In the lab, GaP (wurtzite, P63mc) shows a band gap of 2.13 eV (nanostructure, 4 K). With rMS-RPBEl, we obtain for wurtzite gallium(III) phosphide (P6_3mc, No. 186) ((11-20) biaxial strain, ε = -1.5%) (remark: doubtful: the cell may not be fully relaxed) a computed minimum vertical band gap of 1.476 eV.

In the lab, MgO2 (Pa-3) shows an optical gap of 4.41 eV (nanostructure, UV-Vis absorption). With HSE06, we obtain for cubic magnesium dioxide (+1.5% uniaxial deformation along [001]) a computed minimum vertical band gap of 6.615 eV, an E_strained − E_unstrained of 1.447 meV atom⁻¹ and a σ_uniaxial (tensile > 0) of 3.250 GPa.

With HSE06, we obtain for YInO3 (Pnma) (-1.6% biaxial strain in the (010) plane) a computed minimum vertical band gap of 4.357 eV.

With PBEsol, we obtain for F6HfRbTl (P312, No. 149) (lattice fixed to that of CsTlHfF6) a computed minimum vertical band gap of 5.344 eV.

Calculations on chalcopyrite GaAlAs2 (I-42d) with B1WC yield a computed minimum vertical band gap of 2.070 eV.

Experimentally, unstrained HfSe2 (1T, P-3m1) has a smallest direct gap of 2.02 eV (reflectivity). Calculations on 1T-hafnium(IV) selenide ([0001] axis strained by +2%, remaining dimensions unchanged) with HSE06+D3(BJ) yield a computed minimum vertical band gap of 2.246 eV.

With r2SCAN, we obtain for AsBiSr2Zn (Cmc2_1, No. 36) a computed minimum vertical band gap of 0.677 eV.

With r2SCAN0, we obtain for LiCuSc2Se4 (I-42m) a computed minimum vertical band gap of 3.508 eV.

In the lab, unstrained ZnO (P63mc) shows a band gap of 3.37 eV (300 K). With GLLB-SC, we obtain for ZnO (P3m1) (+2.4% biaxial strain in the (0001) plane, other dimensions held) a computed minimum vertical band gap of 2.145 eV.

With HSE06, we obtain for ordered GeS1.5Se0.5 (Pm, No. 6) a computed minimum vertical band gap of 1.018 eV.

In experiments on unstrained Ta2O5 (Amm2), the band gap is 4.0 eV (powder, diffuse reflectance). Calculations on tantalum(V) oxide (Ta2O5) (Cmmm, No. 65) (+2.4% biaxial strain in (010), no Poisson relaxation) with HSE06 yield a computed minimum vertical band gap of 3.908 eV.

Calculations on In4SSb4Zn (R3m, No. 160) with HSE06 yield a computed minimum vertical band gap of 0.261 eV.